Computed values

According to PBEsol, wurtzite zinc telluride (-1.2% equibiaxial strain in (0001)) has a volume of 27.5 Å³ per atom. As measured, unstrained ZnTe (P63mc) has a volume of 27.59 Å³/atom (diffraction).
At the SCAN level, Hf$_2$Ru (space group I4/mmm, no. 139) shows a volume of 17.9 Å³ per atom.
At the r2SCAN level, YScAu2Ga2 (space group P-3m1) shows a volume of 19.6 Å³ per atom.
According to BEEF-vdW, CaSbSr (space group I4/mmm, no. 139) has a volume of 35.4 Å³ per atom.
At the WC level, BaCdO$_2$ (space group P3$_1$21, no. 152) shows a volume of 19.4 Å³ per atom. As measured, BaCdO2 (Pnma) has a volume of 16.86 Å³/atom (diffraction).
At the LAK level, CaIPSr (space group R3m, no. 160) shows a volume of 32.9 Å³ per atom.
According to SCAN+rVV10, YSH (space group P63/mmc) (-1% biaxial strain in the (11-20) plane) has a volume of 14.8 Å³ per atom.
At the LDA level, AlMg$_6$Zn (space group Pm-3, no. 200) shows a volume of 19.4 Å³ per atom.
At the r2SCAN level, CaCoCuLa (space group Amm2, no. 38) shows a volume of 22.7 Å³ per atom.
At the r2SCAN level, BaSc$_2$Se$_6$Sr (space group Cm, no. 8) shows a volume of 29.7 Å³ per atom.
At the r2SCAN+SOC level, N$_2$PSnZr$_4$ (space group P-6m2, no. 187) shows a volume of 16.3 Å³ per atom.
At the OFR2 level, Cr$_3$FeMo$_2$ (space group R-3m, no. 166) (under uniaxial strain of +3% in the [11-20] direction) shows a volume of 12.5 Å³ per atom.
At the r2SCAN level, CdPb$_3$S$_3$Se (space group R3m, no. 160) shows a volume of 33.0 Å³ per atom.
At the r2SCAN level, HgWN2 (space group P63/mmc) shows a volume of 13.1 Å³ per atom.
According to MACE-MPA-0 (machine-learned potential), HfNi$_2$Si$_2$ (space group Fmmm, no. 69) has a volume of 13.6 Å³ per atom.
At the r2SCAN level, F$_8$InPt$_2$ (space group C2/m, no. 12) (+1% equibiaxial strain in (010)) shows a volume of 15.5 Å³ per atom.
According to PET-OMAD-S (machine-learned potential), Ag$_2$BeGeS$_4$ (space group I-4, no. 82) has a volume of 19.2 Å³ per atom.
At the PBEsol level, HfTiN2O (space group I4mm) shows a volume of 15.5 Å³ per atom.
According to HSE06, Hg$_2$S$_2$Te$_3$Zn$_3$ (space group Imm2, no. 44) (under uniaxial strain of +2% in the [100] direction) has a volume of 27.7 Å³ per atom.
According to LAK, LaMo2B2N (space group I4/mmm) has a volume of 14.1 Å³ per atom.
At the rMS-RPBEl level, rhombohedral lithium metaniobate (space group R3c, no. 161) (external pressure of 12 GPa) shows a volume of 10.0 Å³ per atom. When LiNbO3 (R3c) at ambient pressure is measured, the volume is 10.55 Å³/atom (diffraction).
According to HSE06, dipotassium diselenide (KSe) (space group Immm, no. 71) has a volume of 37.8 Å³ per atom.
According to rev-vdW-DF2, ClIrTe (space group P3m1, no. 156) has a volume of 23.6 Å³ per atom.
At the BEEF-vdW level, Al3Ni2 (space group Immm) (-1% biaxial strain in the (100) plane) shows a volume of 13.3 Å³ per atom.
According to HSEsol, In$_4$N$_2$PSb (space group P3m1, no. 156) (-2% equibiaxial strain in (0001)) has a volume of 20.8 Å³ per atom.
At the SCAN level, AlVO4 (space group F-43m) shows a volume of 21.0 Å³ per atom.
At the r2SCAN level, YMnCo4 (space group F-43m, #216) shows a volume of 14.0 Å³ per atom.
According to PBEsol, Mg2BiSbO6 (space group R-3) has a volume of 13.2 Å³ per atom.
According to HSEsol, AgGaNi$_2$ (space group P4/mmm, no. 123) has a volume of 12.5 Å³ per atom.
According to r2SCAN, LiLaSe2 (space group P-3m1, #164) has a volume of 26.6 Å³ per atom.
According to LDA, Ni$_5$Pt (space group P-6m2, no. 187) has a volume of 11.2 Å³ per atom.
At the HSE06 level, LaP$_2$Ru$_2$ (space group Fmmm, no. 69) shows a volume of 17.3 Å³ per atom.